Computed values

Na3OCl in Pm-3m, biaxial ε_∥ = -2%, (001) plane by MACE-MPA-0+D3(BJ) (machine-learned potential) → volume 17.5 Å³ per atom; vs measured: unstrained Na3OCl (Pm-3m): volume 18.18 Å³/atom (diffraction)